| crystal | space group | method | atomic volume [Å³ per atom] | measured |
|---|---|---|---|---|
| L12 Fe3Ge | - | PBEsol | 12 | Fe3Ge (P63/mmc): volume 12.21 Å³/atom (diffraction) |
| rutile HfO2 | P42/mnm, #136 | PBE | 12 | HfO2 (P21/c): volume 11.53 Å³/atom (diffraction) |
| HSbTe3 | R-3 | PET-OMat-S (machine-learned potential) | 26 | - |
| CuZr | Cmcm | PET-OMat-S (machine-learned potential) | 17 | - |